{"formula": "InLaTe2", "sg": "R3m, #160", "xc": "HSE", "volume [A^3/atom]": 38.1}
{"formula": "Sr2CuSi", "sg": "R3m", "xc": "GGA-PBEsol", "volume [A^3/atom]": 30.7}
{"formula": "CoMn", "sg": "Pm-3m, #221", "case": "(110) biaxial strain, ε = +3.6%", "xc": "HSE", "remark": "doubtful", "volume [A^3/atom]": 14.4}
{"formula": "LaScSb", "sg": "I4/mmm", "xc": "r²SCAN", "volume [A^3/atom]": 28.9}
{"formula": "rocksalt MgS", "sg": "Fm-3m, #225", "xc": "WC", "volume [A^3/atom]": 17.4, "measured": "volume = 17.61 Å³/atom (diffraction)"}
{"formula": "ReTiSSe3", "sg": "P3m1, #156", "xc": "r²SCAN+rVV10", "volume [A^3/atom]": 20.6}
{"formula": "AlIn3SbAs3", "sg": "Amm2, #38", "xc": "PET-OMat-S (machine-learned potential)", "volume [A^3/atom]": 29.7}
{"formula": "YFe2S3", "sg": "P-3m1", "xc": "GGA-PBEsol", "remark": "not the ground state", "volume [A^3/atom]": 16.5}
{"formula": "NaYOsH6", "sg": "F-43m", "case": "at 8 GPa", "xc": "LDA", "volume [A^3/atom]": 8.4}
{"formula": "PbSi6C2Ge5", "sg": "R3m, #160", "xc": "GFN1-xTB (tight binding)", "volume [A^3/atom]": 20.4}
{"formula": "ordered ZnS0.5Te0.5", "sg": "P3m1, #156", "xc": "r²SCAN", "volume [A^3/atom]": 23.9}
{"formula": "ZrS2", "sg": "P2_1/c, #14", "xc": "GFN1-xTB (tight binding)", "volume [A^3/atom]": 21.1}
{"formula": "hexagonal CoMnGe", "case": "uniaxial strain ε = -1.5% along [11-20]", "xc": "GGA-PBEsol", "volume [A^3/atom]": 11.6}
{"formula": "HgAt", "sg": "F-43m, #216", "xc": "PET-MAD-S 1.6 (machine-learned potential)", "volume [A^3/atom]": 47.9}
{"formula": "WAlO4", "sg": "Cmmm", "case": "-1.5% uniaxial strain along [001]", "xc": "GGA-PBEsol", "volume [A^3/atom]": 9.8, "measured": "unstrained WAlO4 (C2/m): volume = 9.78 Å³/atom (diffraction)"}
{"formula": "CsBr2", "sg": "C2/m, #12", "xc": "HSE", "volume [A^3/atom]": 48.3}
{"formula": "Sn2Zn2S3Se", "sg": "P3m1", "xc": "PET-OMat-S (machine-learned potential)", "volume [A^3/atom]": 27.7}
{"formula": "Pb5MgSSe5", "sg": "P2/m, #10", "case": "(001) biaxial strain, ε = +4.5%", "xc": "GGA-PBEsol", "volume [A^3/atom]": 27.7}
{"formula": "Bi3SbS4Te2", "sg": "Pm, #6", "xc": "optB86b-vdW", "volume [A^3/atom]": 28.3}
{"formula": "YK2O6I", "sg": "Fm-3m, #225", "case": "(001) biaxial strain, ε = +1%", "xc": "rVV10", "volume [A^3/atom]": 14.6}
{"formula": "ordered Si0.5Ge0.1Sn0.4", "sg": "R3m, #160", "case": "at 4 GPa", "xc": "MACE-MPA-0 (machine-learned potential)", "volume [A^3/atom]": 25.0}
{"formula": "SiP", "sg": "I4mm", "xc": "LDA", "volume [A^3/atom]": 15.5, "measured": "SiP (Cmc21): volume = 20.64 Å³/atom (293 K, diffraction)"}
{"formula": "NaKF2", "sg": "R-3m", "xc": "PET-MAD-S 1.6 (machine-learned potential)", "volume [A^3/atom]": 15.3}
{"formula": "C2HgN2", "sg": "I-42d, #122", "case": "at 1 GPa", "xc": "PET-OMAD-S+D3(BJ) (machine-learned potential)", "volume [A^3/atom]": 18.1, "measured": "C2HgN2 (I-42d) at ambient pressure: volume = 20.90 Å³/atom (diffraction)"}